Computed values

formula & symmetry & system & experimental value & method & volume per atom [Å³/atom] \\
\hline
cubic PZO & - & - & PbZrO3 (Pbam): volume = 14.25 Å³/atom (300 K, diffraction) & TPSS & 14.4 \\
Ga8As5Sb3 & Cm & - & - & PET-OMat-S (machine-learned potential) & 26.1 \\
ordered W0.5Mo0.5N & P3m1 & -2% (10-10) biaxial strain & - & PET-MAD-S 1.6 (machine-learned potential) & 11.7 \\
ordered In0.5Ga0.5S & P-6m2 & - & - & PBE+D3 & 24.3 \\
PbS2O5 & P2_1/c & - & - & DFT-PBEsol & 14.7 \\
EuHfSSe2 & Pnma & - & - & PBE+U & 25.3 \\
Ta3TiSi8 & C222 & -1.2% strain applied along the [010] axis & - & DFT-PBEsol & 14.1 \\
ordered Cd0.5Hg0.5Se & P4/mmm & initially P4/mmm & - & DFT-r2SCAN & 23.4 \\
MgHfSi2O7 & C2 & +2.4% biaxial strain in the (010) plane & - & r²SCAN+D3(BJ)-ATM & 11.7 \\
YAlO3 (yttrium orthoaluminate) & R-3c & - & YAlO3 (P63/mmc): volume = 12.34 Å³/atom (diffraction) & DFT-PBE & 10.4 \\
Nb2O5 (niobium(V) oxide) & I4/mmm & - & Nb2O5 (C2/c): volume = 11.91 Å³/atom (diffraction) & MACE-MPA-0 (machine-learned potential) & 19.4 \\
WMo3S8 & Pmm2 & - & - & rev-vdW-DF2 & 17.9 \\
WMoS3Te & Imm2 & - & - & PBE+D3(BJ) & 19.2 \\
GeBi2S2Te2 & I-4m2 & pressure: 4 GPa & - & r²SCAN+rVV10 & 27.5 \\
ordered CdSe0.5Te0.5 & P3m1 & - & - & DFT (LDA) & 29.8 \\
β-mercury sulfide & F-43m & - & volume = 25.05 Å³/atom (diffraction) & Stillinger-Weber (force field) & 25.1 \\
RuNi5Cu & P-6m2 & - & - & SevenNet-l3i5 (machine-learned potential) & 11.5 \\
LaCl & R-3m & - & - & rev-vdW-DF2 & 32.1 \\
CuAu-ordered Ga0.5In0.5P & - & - & - & GFN1-xTB (tight binding) & 24.1 \\
Pb2ZrSnO6 & I4mm & - & - & DFT (LDA) & 13.6 \\
Ga5Sb4Bi & Cm & - & - & PET-OMat-S (machine-learned potential) & 30.7 \\
ordered CdSe0.25Te0.75 & Pmm2 & - & - & PBEsol+D3(BJ) & 31.6 \\
SiGeO4 & Cmmm & - & - & DFT-PBE & 8.9 \\
ordered Ge0.5Si0.5C & P-4m2 & - & - & DFT (LDA) & 10.9 \\